According to WC, NbNi3 [P63/mmc] (remark: doubtful: it includes the strain energy of another functional's geometry) has an E<sub>form</sub> of -0.3 eV/atom. In experiments on NbNi3 (Pmmn), the formation enthalpy is -130 kJ/mol (give or take 0.049, by calorimetry).